Crystal	Space group	Case	Method	Remark	Result	experimental value
AlNi	R-3m, #166	under biaxial strain of +4.5% in the (0001) plane	PBE	-	volume 13.5 Å³ per atom	unstrained AlNi (Pm-3m): volume 11.96 Å³/atom (diffraction)
ordered Zr0.5Ti0.5O2	Cmmm, #65	-	LDA	-	longest distance from Ti to its first shell of neighbours 1.979 Å	-
Ta4NbWCN5	Pm	+2.25% uniaxial strain along [010], other dimensions held	BLYP	-	theoretical band gap 0.00 eV	-
Zn4TeSSe2	P3m1, #156	under biaxial strain of -1% in the (0001) plane	LDA	doubtful: the gap is so narrow that the bands may be inverted	mean electron effective mass 0.11 electron masses	-
rutile GeO2	P4_2/mnm, #136	under biaxial strain of +1.5% in the (110) plane	MACE-MPA-0 (machine-learned potential)	-	volume 10.0 Å³ per atom	unstrained GeO2 (P42/mnm): volume 9.26 Å³/atom (diffraction)
Ti3NiSi8	Pm-3m, #221	-	PET-OMat-S (machine-learned potential)	-	shear modulus (Hill average) 29.08 GPa; Young's modulus (Hill average) 79.76 GPa; elastic constant C11 131.6 GPa; elastic constant C12 89.25 GPa; elastic constant C44 35.98 GPa; Poisson's ratio (Hill average) 0.371	-
ordered Si0.25Ge0.75	P3m1, #156	-	PBE	-	volume 23.1 Å³ per atom	-
In2PAs	P-4m2	-	r²SCAN	-	theoretical smallest direct gap 0.749 eV	-
Fe9Pt2Pd	P4/mmm, #123	under biaxial strain of +4.5% in the (100) plane	PBE	-	lattice constant c 11.87 Å; density 10.58 g/cm³; mean distance to the nearest neighbour 2.581 Å; shortest distance from Fe to its first shell of neighbours 2.581 Å; longest distance from Fe to its first shell of neighbours 2.774 Å; strain normal to the (100) plane -8.000 %	-
HgZnPt2F12	P-1, #2	-	PET-MAD-S 1.6 (machine-learned potential)	-	shear modulus (Hill average) 18.21 GPa; Young's modulus (Hill average) 47.23 GPa; Poisson's ratio (Hill average) 0.297; longitudinal speed of sound in a polycrystal 3.000 km/s; transverse speed of sound in a polycrystal 1.612 km/s; elastic Debye temperature 227.3 K	-
InGaAlN3	P3m1, #156	-	PBE	-	theoretical band gap 0.70 eV	-
AlB7N6P2	Pm	at 1.5 GPa	PBE+D3(BJ)	-	lattice constant a 4.322 Å; lattice constant b 2.560 Å; lattice constant c 16.18 Å; density 2.314 g/cm³; mean distance to the nearest neighbour 1.590 Å; shortest distance from Al to its first shell of neighbours 2.560 Å	-
Sr2RuSnO6	I4/m	at 2.5 GPa	PBEsol	-	density of states within about 0.2 eV of the Fermi level 0.494 states/eV per atom; spin polarisation near the Fermi level -99.58 %	-
SrSi2	P6/mmm, #191	-	PBEsol	without LO-TO splitting	highest zone-center phonon frequency 417 cm⁻¹	-
TiSiO4	Cmmm, #65	-	LDA	-	lowest optical phonon at the zone centre (negative if imaginary) 107.2 cm⁻¹	-
Li2PbWO6	P4/m, #83	-	PET-MAD-S 1.6 (machine-learned potential)	without LO-TO splitting	highest zone-center phonon frequency 883 cm⁻¹	-
Hg8Se2Te3S3	Pm	-	PBE	-	mean distance from the Hg site to its 4 nearest neighbours 2.739 Å	-
ZrSe2	P6_3/mmc, #194	-	LDA	-	volume 23.4 Å³ per atom	-
Fe3CoTe4	P-4m2	-1.5% biaxial strain in the (001) plane	rev-vdW-DF2	-	strain normal to the (001) plane 1.321 %	-
YLuAl2O6	P-3m1, #164	-	PBEsol	-	formation energy -3.35 eV per atom	-
Cu2SiO4	I4_1/amd, #141	under biaxial strain of +1.6% in the (001) plane	PBE	-	lattice constant a 5.478 Å; lattice constant c 10.55 Å; density 4.599 g/cm³; mean distance to the nearest neighbour 1.748 Å; shortest distance from O to its first shell of neighbours 1.662 Å; longest distance from O to its first shell of neighbours 1.662 Å	-
Cr4AlSnC2	P-6m2	+1.2% biaxial strain in the (0001) plane	PBE	-	net magnetic moment 0.44 μB per atom	-
W2MoO9	Cmmm	+1.2% biaxial strain in the (001) plane	PET-OMat-S (machine-learned potential)	-	volume 15.9 Å³ per atom	-
Ag2MnSnS4	I-42m, #121	under biaxial strain of -2% in the (001) plane	PBEsol	-	net magnetic moment 0.62 μB per atom	-